First-principles data

Task: estimate the SG4 result for the (010) surface plane of monoclinic Sr5BaO6 (No. 12) (11.0 Å thick).
Answer: ionization potential 2.94 eV

Q: What does vdW-DF-cx give for the (110) surface of CaYIr (F-43m) (16.6 Å film)?
A: The ionization potential is 2.34 eV.

Q: What does HSE12 give for the (010) surface plane of monoclinic Cr2Ag2SiS6 (No. 12) (5.1 Å thick) (remark: not the ground state)?
A: The ionization potential is 5.50 eV.

Q: What does LDA give for the (110) surface of CsPdCl3 (Ibam) (8.3 Å film)?
A: The ionization potential is 5.64 eV.

Q: What does PBEsol give for a sheet of ZrS2Br2?
A: The ionization potential is 6.14 eV.

Q: What does HSE06 give for the (11-20) surface plane of hexagonal CuLuSi (No. 194) (4.1 Å thick)?
A: The ionization potential is 4.18 eV.

Q: What does HSEsol give for the (010) surface plane of monoclinic NbAlO4 (No. 15) (10.1 Å thick)?
A: The ionization potential is 8.09 eV.

Task: estimate the LDA result for a sheet of rhombohedral Al2B4N5P (No. 146) (1-layer) (remark: doubtful).
Answer: ionization potential 5.66 eV

Task: estimate the r²SCAN result for the (11-20) surface plane of hexagonal SrKSb (No. 194) (11.5 Å thick).
Answer: ionization potential 2.86 eV

Task: estimate the LDA result for the (100) surface plane of tetragonal NbNaK2Se4 (No. 121) (12.0 Å thick).
Answer: ionization potential 5.78 eV

Task: estimate the HSE12s result for a sheet of MgB2F8 (C2/m) (1 layer).
Answer: ionization potential 13.09 eV

Q: What does r²SCAN give for the (110) surface plane of monoclinic ZrK2F6 (No. 15) (11.3 Å thick)?
A: The ionization potential is 7.51 eV.

Experimentally, ZrSe2 (P-3m1) has an ionisation energy of 6.12 eV (single crystal, (001) face, photoemission).
Task: estimate the LDA result for a sheet of hexagonal ZrSe2 (No. 187) (1-layer).
Answer: ionization potential 6.51 eV

Task: estimate the HSE06 result for the (11-20) surface plane of trigonal Pd2ZrO6 (No. 162) (7.6 Å thick).
Answer: ionization potential 7.57 eV

Task: estimate the v2-sregTM result for a sheet of trigonal Sn2TiS6 (No. 162) (2 monolayers).
Answer: ionization potential 6.95 eV

Q: What does HSE12 give for the (11-20) surface plane of trigonal Al2AsSb (No. 156) (6.3 Å thick)?
A: The ionization potential is 5.70 eV.